Calculated properties

formula	symmetry	theory	remark	result	measured
CoP3O9	Pccn	HSE06	-	calculated E_g (direct) 3.28 eV	-
RbLiInF5	C2/c	HSE06	-	calculated E_g (direct) 7.38 eV; calculated band gap including spin-orbit coupling 7.38 eV	-
sodium niobium oxide (NaNbO3)	Pna21	HSE06	-	calculated E_g (direct) 3.88 eV; calculated band gap including spin-orbit coupling 3.88 eV	NaNbO3 (Pbcm): smallest direct gap = 4.45 eV (295 K, spectroscopic ellipsometry), band gap = 3.28 eV (approximate)
CsMoO2(PO4)	Fddd	HSE06	-	calculated E_g (direct) 4.38 eV; calculated band gap including spin-orbit coupling 4.32 eV	-
KVOF3	C2/m	HSE06	-	calculated E_g (direct) 4.37 eV	-
CsRb4KSb2	P-6m2	HSE06	-	calculated E_g (direct) 0.75 eV; calculated band gap including spin-orbit coupling 0.38 eV; calculated direct band gap with SOC 0.66 eV	-
CuIn2Se3I	Cm	HSE06	-	calculated E_g (direct) 1.28 eV; calculated band gap including spin-orbit coupling 1.20 eV; calculated direct band gap with SOC 1.20 eV	-
Ba3Pb(SO4)4	Pm	HSE06	-	calculated E_g (direct) 6.58 eV; calculated band gap including spin-orbit coupling 5.62 eV; calculated direct band gap with SOC 5.70 eV	-
C8H2I3NO4Pb	P31	HSE06	-	calculated E_g (direct) 3.25 eV; calculated band gap including spin-orbit coupling 3.23 eV; calculated direct band gap with SOC 3.23 eV	-
K3NdTb2Te6	C2/m	HSE06	4f levels left out	calculated E_g (direct) 2.52 eV; calculated band gap including spin-orbit coupling 1.58 eV; calculated direct band gap with SOC 2.39 eV	-
La3BiO7	Cmcm	HSE06	-	calculated E_g (direct) 3.12 eV; calculated band gap including spin-orbit coupling 2.85 eV; calculated direct band gap with SOC 3.12 eV	-
Cs3KCo2Br8	P-3m1	HSE06	-	calculated E_g (direct) 4.22 eV	-
double perovskite Ba2LuSbO6	-	HSE06	-	calculated E_g (direct) 5.41 eV; calculated band gap including spin-orbit coupling 5.41 eV; calculated direct band gap with SOC 5.41 eV	-
ferric vanadate (FeVO4)	Pnc2	r2SCAN+U	-	calculated E_g (direct) 2.09 eV	FeVO4 (P-1): optical gap = 2.1 eV
BaY2Mo4O16	C2/c	HSE06	-	calculated E_g (direct) 4.75 eV; calculated band gap including spin-orbit coupling 4.75 eV	-
Rb2Cd2Te2Se	C2/m	HSE06	-	calculated E_g (direct) 2.22 eV; calculated band gap including spin-orbit coupling 2.04 eV; calculated direct band gap with SOC 2.04 eV	-
CuPaSn2S5	Cmc21	HSE06	-	calculated E_g (direct) 1.30 eV; calculated band gap including spin-orbit coupling 1.08 eV; calculated direct band gap with SOC 1.25 eV	-
Pr2Hf2O5S2	I4/mmm	r2SCAN	4f levels left out	calculated E_g (direct) 2.78 eV; calculated band gap including spin-orbit coupling 2.71 eV; calculated direct band gap with SOC 2.71 eV	-
C16H10O5	Pc	r2SCAN+rVV10	-	calculated E_g (direct) 3.86 eV	-
BaZnVF7	P21/c	r2SCAN+U	-	calculated E_g (direct) 1.82 eV	-
K2BaTa2O7	I4/mmm	HSE06	-	calculated E_g (direct) 3.93 eV; calculated band gap including spin-orbit coupling 3.57 eV; calculated direct band gap with SOC 3.85 eV	-
CaIrO3-type aluminum oxide	Cmcm	HSE06	-	calculated E_g (direct) 6.49 eV; calculated band gap including spin-orbit coupling 6.49 eV	Al2O3 (phase not stated): band gap = 8.8 eV (approximate); Al2O3 (α (sapphire), R-3c): band gap = 8.8 eV
FrGdTe4	P4/nbm	HSE06	-	calculated E_g (direct) 0.90 eV	-
MgInAlO4	P4122	HSE06	-	calculated E_g (direct) 4.46 eV; calculated band gap including spin-orbit coupling 4.46 eV	-